Simulation summary

r²SCAN+U gives Li2CrO3 in Fddd an energy of formation of -2.2 eV/atom. HSE06 predicts that Zn₄SiO₆ in I4̄, tetragonal has an energy of formation of -1.8 eV/atom. HSE06 predicts that 4H-ZnS in P63mc has an energy of formation of -1.0 eV/atom. As measured, ZnS (phase not stated) has a formation enthalpy of -205 kJ/mol (298 K). r2SCAN gives intermetallic Mn₂Co in P3̄m1, trigonal an energy of formation of -0.1 eV/atom. r²SCAN+U gives AlWO₄ (aluminum tungsten oxide) in P1̄, triclinic an energy of formation of -2.6 eV/atom. r²SCAN+rVV10 gives Sr₃Bi₂O (strontium bismuth oxide) in Pbam, orthorhombic an energy of formation of -1.6 eV/atom. r2SCAN gives beryllium monoxide in P6₃mc, hexagonal an energy of formation of -3.0 eV/atom. As measured, BeO (bromellite, P63mc) has a formation enthalpy of -609.4 kJ/mol (298.15 K). r²SCANh gives Li2HfTiRh2GeSi in R3m an energy of formation of -0.9 eV/atom. r2SCAN gives Na₅Tb₄Si₄O₁₆F in I4̄, tetragonal an energy of formation of -3.2 eV/atom. r²SCAN+rVV10 predicts that BaY₃Te₄ (barium yttrium telluride) in R3̄m, rhombohedral has an energy of formation of -1.7 eV/atom. r2SCAN gives zirconium(III) nitride in P6₃/mmc, hexagonal an energy of formation of -1.9 eV/atom. When ZrN (Fm-3m) is measured, the formation enthalpy is -87 kcal/mol (298 K). HSE06 predicts that Cs2LiBiO3 in P21/m has an energy of formation of -1.4 eV/atom. HSE06 predicts that K₃TlZn₂Si₂Te₈ in P222, orthorhombic has an energy of formation of -0.6 eV/atom. r2SCAN gives Li₆Pr₃Bi₃Te₄O₂₄ in I4₁32, cubic an energy of formation of -2.0 eV/atom. r2SCAN gives ScAl₃N₄ (scandium aluminum nitride) in P6₃mc, hexagonal an energy of formation of -1.6 eV/atom. r2SCAN predicts that Zr₂BeBN in P6₃/mmc, hexagonal has an energy of formation of -1.2 eV/atom. r²SCAN+rVV10 predicts that α-strontium carbodiimide in Pnma, orthorhombic has an energy of formation of -1.0 eV/atom. In the lab, SrCN2 (phase not stated) shows a formation enthalpy of -72.5 kcal/mol (298 K). r²SCAN0 predicts that cubic perovskite barium metasilicate in Pm3̄m, cubic has an energy of formation of -2.8 eV/atom. Experiment gives BaSiO3 (P212121) a formation enthalpy of -1623 kJ/mol (tabulated standard value). r2SCAN gives L12 MgAg₃ an energy of formation of -0.1 eV/atom. r²SCAN+rVV10 predicts that Ta₅Sn₂Ge (tantalum tin germanide) in Cmcm, orthorhombic has an energy of formation of -0.1 eV/atom. HSE06+D3 gives NaSnAs (sodium tin arsenide) in R3m, rhombohedral an energy of formation of -0.4 eV/atom. r2SCAN gives intermetallic Sc₃Os₄In in Im3̄m, cubic an energy of formation of -0.2 eV/atom. r2SCAN gives Gd2O3 in R-3c an energy of formation of -3.7 eV/atom. When Gd2O3 (Ia-3) is measured, the formation enthalpy is -3.7718 eV/atom (298.15 K). r2SCAN predicts that SnGe₃B₁₂ in Imm2, orthorhombic has an energy of formation of 0.0 eV/atom. r²SCAN+rVV10 gives ZnIrSbS₂ in Pca2₁, orthorhombic an energy of formation of -0.7 eV/atom. r²SCAN+rVV10 predicts that Li₂In₄AlAs₃Se₄ in Cmc2₁, orthorhombic has an energy of formation of -0.8 eV/atom. HSEsol predicts that AgNiCoO₄ (silver nickel cobalt oxide) in Pna2₁, orthorhombic has an energy of formation of -0.9 eV/atom. r²SCAN+rVV10 predicts that Pb₃Rh₂Se₃ (lead rhodium selenide) in R3̄, rhombohedral has an energy of formation of -0.4 eV/atom. r²SCAN+rVV10 predicts that K2Li2Ba4Ag4Po3Te9 in Pmm2 has an energy of formation of -1.1 eV/atom. r2SCAN gives antiperovskite Ca₃BiN an energy of formation of -1.2 eV/atom. r2SCAN predicts that NaGeB6 in Imma has an energy of formation of 0.0 eV/atom. r2SCAN predicts that Mg2HgSe3 in Imm2 has an energy of formation of -1.1 eV/atom.